Simulation summary

r2SCAN meta-GGA run on rhombohedral CsGeCl3 (space group R3m) finished: ion-clamped dielectric constant (r²SCAN) = 3.91
r2SCAN meta-GGA run on Na₃O₃Sb (space group #217) finished: ion-clamped dielectric constant (r²SCAN) = 3.23
r2SCAN meta-GGA run on Ga₄GeSiTe₂ (space group #82) finished: ion-clamped dielectric constant (r²SCAN) = 12.95
r2SCAN meta-GGA run on F₃H₂NZn₂ (space group #62) finished: ion-clamped dielectric constant (r²SCAN) = 2.40
r2SCAN meta-GGA run on AsO₈PSb₂ (space group #2) finished: ion-clamped dielectric constant (r²SCAN) = 3.55
r2SCAN meta-GGA run on CsO₆ScSn₂ (space group #162) finished: ion-clamped dielectric constant (r²SCAN) = 2.98
r2SCAN meta-GGA run on CsO₆Te₂ (space group #166) finished: ion-clamped dielectric constant (r²SCAN) = 6.02
r2SCAN meta-GGA run on CaISbSe₂ (space group #12) finished: ion-clamped dielectric constant (r²SCAN) = 7.09
r2SCAN meta-GGA run on As₂S₃ (space group #4) finished: ion-clamped dielectric constant (r²SCAN) = 6.25; vs experiment: As2S3 (P21/c): electronic permittivity = 7.5
r2SCAN meta-GGA run on BaCl₂O₄ (space group #12) finished: ion-clamped dielectric constant (r²SCAN) = 2.96
r2SCAN meta-GGA run on double perovskite Ba₂InO₆Sb finished: ion-clamped dielectric constant (r²SCAN) = 4.26
r2SCAN meta-GGA run on O₆TeTl₂ (space group #150) finished: ion-clamped dielectric constant (r²SCAN) = 5.70
r2SCAN meta-GGA run on zinc-blende ZnSe (space group F-43m) finished: ion-clamped dielectric constant (r²SCAN) = 6.41; vs experiment: electronic permittivity = 5.75 (zinc blende)
r2SCAN meta-GGA run on tetragonal LaO₄V (space group #141) finished: ion-clamped dielectric constant (r²SCAN) = 3.91
r2SCAN meta-GGA run on Bi₂ILuO₄ (space group #123) finished: ion-clamped dielectric constant (r²SCAN) = 6.03
r2SCAN meta-GGA run on zinc-blende BeSe finished: ion-clamped dielectric constant (r²SCAN) = 5.57; vs experiment: electronic permittivity = 6.1
r2SCAN meta-GGA run on KO₃Ta (space group #221) finished: ion-clamped dielectric constant (r²SCAN) = 4.91; vs experiment: electronic permittivity = 4.592
r2SCAN meta-GGA run on Tl2SeO3 (space group P-3) finished: ion-clamped dielectric constant (r²SCAN) = 4.59
r2SCAN meta-GGA run on orthorhombic MgN₂Si (space group #33) finished: ion-clamped dielectric constant (r²SCAN) = 4.08
r2SCAN meta-GGA run on AsLaTe (space group #62) finished: ion-clamped dielectric constant (r²SCAN) = 16.64
r2SCAN meta-GGA run on BiBr₆Cs₃ (space group #84) finished: ion-clamped dielectric constant (r²SCAN) = 3.40
r2SCAN meta-GGA run on RbAu3Se2 (space group P-3m1) finished: ion-clamped dielectric constant (r²SCAN) = 6.58
r2SCAN meta-GGA run on AlAs₂K₂Na (space group #72) finished: ion-clamped dielectric constant (r²SCAN) = 5.74
r2SCAN meta-GGA run on B₂NaO₆Ta (space group #148) finished: ion-clamped dielectric constant (r²SCAN) = 3.24